DFT results

According to PBE+D3(BJ), NbWMo2S8 [Cm] (-1.2% uniaxial strain along [010]) (remark: doubtful: the average over energy may be far from the value at the Fermi level itself, and can even change the other way) has an electronic density of states near the Fermi level (within about 0.4 eV) of 0.242 states/eV per atom.

At the DFT-PBEsol level, silver monoiodide [Cmcm] shows a volume per atom of 26.5 Å³/atom. Experimentally, AgI (P6mm) has a volume of 34.45 Å³/atom (diffraction).

According to SCAN, tantalum monophosphide [P-6m2] has a volume per atom of 15.5 Å³/atom.

At the PBEsol+D3(BJ) level, aluminium antimonide [I-4m2] shows a volume per atom of 21.7 Å³/atom. As measured, AlSb (F-43m) has a volume of 28.86 Å³/atom (diffraction).

According to optB88-vdW, Ta3SbO10 [Pmm2] (uniaxial ε_[001] = +2.4%, ε⊥ = 0) has a theoretical band-gap energy of 0.75 eV.

At the PET-OMat-S (machine-learned potential) level, 2H-barium cobaltate shows a volume per atom of 13.6 Å³/atom. In the lab, BaCoO3 (P-6m2) shows a volume of 13.11 Å³/atom (diffraction).

According to DFT-PBEsol, cubic sodium tetraselenoantimonate [I-43m] (+2% biaxial (001) strain at constant perpendicular cell length) has a theoretical Eg^dir of 0.936 eV.

According to DFT-PBEsol, Pd3TeSe5 [P31m] has an E_f of -0.34 eV atom⁻¹.

According to HSE03, Ge2BiGaTe5 [P3m1] has a theoretical band-gap energy of 0.00 eV.

At the vdW-DF2 level, PtHg2 [P4/mmm] (-1.5% axial strain in the [110] direction) shows an electronic density of states near the Fermi level (within about 0.2 eV) of 0.309 states/eV per atom, a strain energy per atom of 0.593 meV per atom and a σ (uniaxial, tension positive) of -0.372 GPa.

According to revPBE, L12 Ag3Mg (remark: doubtful) has an electronic density of states near the Fermi level (within about 0.2 eV) of 0.306 states/eV per atom.

According to DFT-PBE, rhombohedral tetraaluminium tricarbide (biaxially strained by +1.2% in the (11-20) plane) (remark: doubtful) has a conduction-band effective mass of 0.35 m_0.